ordered W0.5Mo0.5CO (Cm), +2% uniaxial strain along [010] / PBE+D3(BJ) / longest W bond length in the first coordination shell: 2.133 Å / ⟨ε_⊥⟩: -0.199 %
ordered In0.5Ga0.25Al0.25N (P3m1), P3m1 order with 30% unlike pairs / GFN1-xTB (tight binding) / volume: 14.9 A^3/atom
Mg2PI (R3m) / PET-OMat-S+D3(BJ) (machine-learned potential) (remark: without LO-TO splitting) / highest Γ-point phonon frequency: 417 cm⁻¹
β-Sb2Te3 / PET-OMat-S+D3(BJ) (machine-learned potential) / volume: 31.0 A^3/atom [experimental value: Sb2Te3 (R-3m): volume 31.97 Å³/atom (302 K, diffraction)]
rutile TiO2 (P4_2/mnm), +0.75% biaxial strain in the (001) plane / MACE-MPA-0+D3(BJ) (machine-learned potential) / energy difference ΔE with respect to the unstrained lattice: 1.261 meV atom⁻¹ / mean in-plane stress (negative in compression): 2.547 GPa
ordered Al0.5Ga1.5O3 (Cm), -1% biaxial strain in the (010) plane / PBE+D3(BJ) / average electron effective mass: 0.28 m0
Sn2Se3Te (P3m1), on the lattice of Mo2Se3Te / rSCAN / DOS within ~0.2 eV of E_F: 0.509 states/eV per atom
PbSnSSe (Pmm2), +4.5% shear strain between [010] and [100] / SevenNet-l3i5 (machine-learned potential) (remark: without LO-TO splitting) / highest Γ-point phonon frequency: 163 cm⁻¹
PbSi9 (C2) / DFT-PBEsol / heat of formation: 0.28 eV atom⁻¹
MgGeN2 (R3m), -1.6% biaxial strain in the (0001) plane / DFT-r2SCAN / calculated minimum vertical band gap: 0.785 eV [experimental value: MgGeN2 (Pna21): band gap 4.28 eV (film, optical transmittance)]
Nb5P6 (P6_3/mcm) / PET-OMat-S (machine-learned potential) / heat of formation: -0.65 eV atom⁻¹
Fe (Im-3m), started as bcc / SevenNet-l3i5 (machine-learned potential) / VRH shear modulus G: 56.67 GPa / VRH-averaged elastic modulus E: 143.7 GPa / elastic stiffness coefficient c11: 134.7 GPa / elastic stiffness coefficient c12: 87.25 GPa / elastic stiffness coefficient c44: 100.2 GPa [experimental value: shear modulus 81 GPa (bcc), Young's modulus 210 GPa (α, 293 K), C11 242 GPa (α, single crystal, 293 K, ultrasonic), C12 141 GPa (α, bcc, single crystal, 298 K), C44 116 GPa (α, 298 K)]
InCuO (P-42m) / DFT-PBEsol / volume: 16.9 A^3/atom
SrMgS2 (R-3m) / DFT-PBEsol / Θ_D (elastic): 389.3 K
Ge2Sn3 (R-3m) / PET-OMat-S (machine-learned potential) / volume: 31.7 A^3/atom
Ca3MnO4 (C2/m) / DFT-r2SCAN / magnetic moment per atom: 0.62 Bohr magnetons per atom